Relaxed structures from a DFT study of As on La's site in LaAlO3 (R-3c)

They can include metastable forms and reference structures, such as a clean host or a free molecule. Learned potentials proposed many of the starting structures, and made any amorphous part.

A periodic cell (Al16AsLa15O48, charge -2), relaxed in DD-RSH-CAM with forces of up to 0.11 eV/Å left:
80
Lattice="-5.3688 3.0997 8.7405 -5.3688 -3.0997 -8.7405 0 -6.1993 8.7405" pbc="T T T"
Al -5.38 -3.099 -8.692
As -5.668 -2.578 -5.077
Al -5.38 -6.154 -4.388
O -6.697 -2.464 -3.436
O -5.169 -4.681 -3.219
O -3.85 -2.242 -3.007
Al -5.323 -3.143 -2.148
O -6.759 -4.006 -1.219
La -5.372 -6.214 -1.098
O -5.616 -1.586 -1.109
La -2.649 -1.554 -1.052
La -8.088 -1.543 -1.06
O -4.071 -3.794 -0.963
Al -2.699 -4.659 -0.008
O -5.16 -7.686 1.017
O -6.745 -5.564 1.02
O -9.361 -0.896 0.954
O -4.065 -0.917 0.988
O -1.444 -0.7 1.039
O -7.855 -3.091 1.073
La -5.376 -3.09 1.099
O -2.485 -3.105 1.055
O -4.06 -5.25 1.155
O -6.716 -0.662 1.16
Al -5.323 -6.182 2.138
Al -8.107 -1.521 2.205
Al -2.665 -1.534 2.194
O -4.083 -2.487 3.144
O -6.713 -7.213 3.169
La -2.652 -4.62 3.243
O -9.376 -2.51 3.184
O -3.859 -6.692 3.27
O -5.632 -4.705 3.288
La -8.093 -4.613 3.272
O -8.099 -0.008 3.295
La -5.448 -0.028 3.258
O -3.057 -0.019 3.288
O -1.461 -2.379 3.359
O -6.73 -2.248 3.354
Al -5.38 -3.128 4.371
Al -8.046 1.529 4.352
O -4.018 -4.006 5.349
La -5.307 -6.337 5.365
O -7.823 -6.206 5.42
O -2.46 -6.195 5.447
O -9.393 -3.994 5.379
La -2.652 -1.565 5.389
La -8.092 -1.505 5.41
O -5.132 -1.547 5.439
O -6.637 0.68 5.367
O -1.332 -3.753 5.577
O -6.714 -3.721 5.57
O -3.993 0.916 5.595
Al -8.044 -4.655 6.549
Al -2.703 -4.66 6.543
Al -5.362 -0.009 6.554
O -9.408 -5.566 7.531
O -4.037 -5.585 7.531
O -6.747 -0.919 7.515
La -5.398 -3.106 7.636
O -6.732 -5.312 7.743
O -1.347 -5.302 7.718
O -8.274 -3.123 7.669
O -2.929 -3.124 7.657
O -5.553 1.533 7.658
O -4.065 -0.664 7.752
Al -5.382 -6.206 8.71
Al -2.719 -1.559 8.734
O -6.728 -2.457 9.747
La -2.665 -4.713 9.826
O -5.14 -4.64 9.798
La -8.091 -4.677 9.888
O -4.048 -2.173 9.929
La -5.379 0.083 9.887
Al -5.363 -3.099 10.916
O -6.654 -4.01 11.928
O -5.552 -1.572 12.04
O -4.011 -3.733 12.093
Al -2.798 -4.651 13.103
La -5.394 -3.088 14.209
